[r²SCAN] orthorhombic Cu₂K₂LiS₃ (Amm2, orthorhombic): atomic volume = 24.4 A^3/atom
[r²SCAN+D4] tetragonal AsIO₄ (P4/n, tetragonal): atomic volume = 15.8 A^3/atom
[r²SCAN] rhombohedral O₆Pb₃Sr (R3, rhombohedral): atomic volume = 15.1 A^3/atom
[r²SCAN] rhombohedral ClFHRb (R3m, rhombohedral): atomic volume = 27.2 A^3/atom
[r²SCAN] tetragonal As₂IrNaRh (I4̄m2, tetragonal): atomic volume = 19.6 A^3/atom
[rev-vdW-DF2] monoclinic ordered Ta₀.₅Nb₀.₅S₃ (Pm, monoclinic): atomic volume = 18.1 A^3/atom
[r²SCAN+rVV10] TlLu2CuTe4 (R3m): atomic volume = 29.9 A^3/atom
[PBEsol] orthorhombic CaF₆Pb₂ (Immm, orthorhombic): atomic volume = 15.8 A^3/atom
[r²SCAN] monoclinic Na₂O₃Pd (C2/m, monoclinic): atomic volume = 11.0 A^3/atom
[optB86b-vdW] Sr4Sb4I3 (I4/mmm): atomic volume = 34.4 A^3/atom
[r²SCAN+rVV10] triclinic ordered Tl₂W₀.₅Mo₀.₅O₄ (P1, triclinic): atomic volume = 18.7 A^3/atom
[r²SCAN+rVV10] monoclinic O₄SbV (Cc, monoclinic): atomic volume = 12.2 A^3/atom
[r²SCAN] RbSeO2F (Cm): atomic volume = 18.4 A^3/atom
[PBEsol] cubic AsNb₆Pd (Pm3̄, cubic): atomic volume = 16.7 A^3/atom
[r²SCAN] tetragonal Cu₂Ga₂Sr (I4/mmm, tetragonal): atomic volume = 19.0 A^3/atom
[r²SCANh] NaLi2H3 (Immm): atomic volume = 10.2 A^3/atom
[PBEsol] antiperovskite Ca3BiN (Pm-3m): atomic volume = 22.8 A^3/atom [experimental value: volume = 23.36 Å³/atom (diffraction)]
[r²SCAN] rhombohedral Au₅Cd (R32, rhombohedral): atomic volume = 17.9 A^3/atom
[r²SCAN] La3Y2N (P63/mmc): atomic volume = 28.5 A^3/atom
[r²SCAN] Sr3TlN (Pm-3m): atomic volume = 29.3 A^3/atom
[r²SCAN] Ca2NiRhH6 (Fm-3m): atomic volume = 9.1 A^3/atom
[r²SCAN] D03 Fe₃Ge: atomic volume = 11.9 A^3/atom [experimental value: Fe3Ge (P63/mmc): volume = 12.21 Å³/atom (diffraction)]
[r²SCAN+U] rhombohedral CrNi₂O₆Sb (R3, rhombohedral): atomic volume = 10.4 A^3/atom
[r²SCAN] monoclinic C₂O₆PbSr (Pm, monoclinic): atomic volume = 13.7 A^3/atom